formula	symmetry	case	theory	remark	top optical phonon [cm⁻¹]	experiment
Pb₃ZnSe₂Te₂	Amm2, no. 38	-	PET-OMAD-S (machine-learned potential)	without LO-TO splitting	161	-
Ti₃Si	Pm3̄n, no. 223	keeping the V₃Si lattice	DFT (r2SCAN)	without LO-TO splitting	404	-
Ag₂GeSTe₂	Cmc2₁, no. 36	-	DFT (PBEsol)	without LO-TO splitting	306	-
InGaSbP	P4/nmm	on the lattice of InGaSbAs	PET-MAD-S 1.6 (machine-learned potential)	without LO-TO splitting	237	-
CdHg₅S₂Se₄	P1, no. 1	under biaxial strain of +0.5% in the (001) plane	DFT (r2SCAN)	without LO-TO splitting	261	-
ScBi₂S₄Br	C2/m, no. 12	-	hybrid DFT (HSE06)	without LO-TO splitting	310	-
ScZrV₂Bi₂	I4mm, no. 107	-	DFT (r2SCAN)	without LO-TO splitting	266	-
TiAu₄Ag	C2/m, no. 12	-	DFT (r2SCAN)	without LO-TO splitting	195	-
CuGa₄AlTe₈	P4̄2m, no. 111	-	hybrid DFT (HSE06)	without LO-TO splitting	320	-
LaTi₂PdAu	I4mm, no. 107	keeping the LaTi₂PdRh lattice	DFT (PBEsol)	without LO-TO splitting	274	-
ScMnNi₄	F4̄3m, no. 216	-	DFT (r2SCAN)	without LO-TO splitting	369	-
NbCu₃	I4/mmm, no. 139	-	DFT (PBEsol)	without LO-TO splitting	239	-
KSrIrH₆	F4̄3m, no. 216	-	SevenNet-l3i5 (machine-learned potential)	without LO-TO splitting	2100	-
SnS₂	P2₁/c, no. 14	-	rVV10	without LO-TO splitting	353	SnS2 (P-3m1): highest zone-centre phonon = 339 cm⁻¹ (single crystal, room-temperature far-infrared reflectivity)
Sr3Ga2SnGe	Imm2	-	DFT (PBEsol)	without LO-TO splitting	251	-
MoSi2-type Ti₂Pd	-	ε_biax = +1.5% in the (110) plane, all other strains zero	DFT (r2SCAN)	without LO-TO splitting	306	-
NbMn	Pm-3m	-	DFT (LDA)	without LO-TO splitting	236	-
HgPbS2	P-4m2	at 1 GPa	N12	without LO-TO splitting	261	-
NaFeO6Br	P312	-	hybrid DFT (HSE06)	without LO-TO splitting	757	-
PtCoGeSi	Pmn2₁, no. 31	-	MACE-MPA-0 (machine-learned potential)	without LO-TO splitting	413	-
CrO₂	Pa3̄, no. 205	-	DFT (PBEsol)	without LO-TO splitting	585	CrO2 (P42/mnm): highest zone-centre phonon = 682 cm⁻¹ (polarized Raman spectroscopy)
LiPbSb	P4/nmm, no. 129	-	DFT (PBEsol)	without LO-TO splitting	293	-
wurtzite MgTe	P6₃mc, no. 186	-	DFT (PBEsol)	without LO-TO splitting	261	-
MoNi₆Zn	P4/mmm, no. 123	keeping the MoPd₆Zn lattice	DFT (r2SCAN)	without LO-TO splitting	183	-
RbNa4CuO2Se	P4/mmm	-	DFT (PBEsol)	without LO-TO splitting	654	-
LiNi2P2	I4/mmm	+1.5% biaxial strain in the (001) plane	DFT (PBEsol)	without LO-TO splitting	495	-
TiAl3-type Pd3In	I4/mmm	+2.25% uniaxial strain along [110], other dimensions held	hybrid DFT (HSE06)	without LO-TO splitting	189	-
delafossite CuAlO₂	R3̄m, no. 166	+1.6% [112̄0] uniaxial strain, lateral dimensions fixed	r²SCAN+D4	without LO-TO splitting	771	unstrained CuAlO2 (delafossite, R-3m): highest zone-centre phonon = 767 cm⁻¹ (powder, Raman spectroscopy)
SnMgSe₂	P6₃mc, no. 186	-	rVV10	without LO-TO splitting	293	-
VRu₂	Immm, no. 71	under biaxial strain of +0.8% in the (100) plane	DFT (PBEsol)	without LO-TO splitting	232	-
BaAuZnIn	R3m, no. 160	-	hybrid DFT (HSE06)	without LO-TO splitting	156	-
ZrS₂	R3̄m, no. 166	-	HSE06+D3(BJ)	without LO-TO splitting	340	ZrS2 (1T trigonal (phase I), P-3m1): highest zone-centre phonon = 332.7 cm⁻¹ (powder, Raman scattering)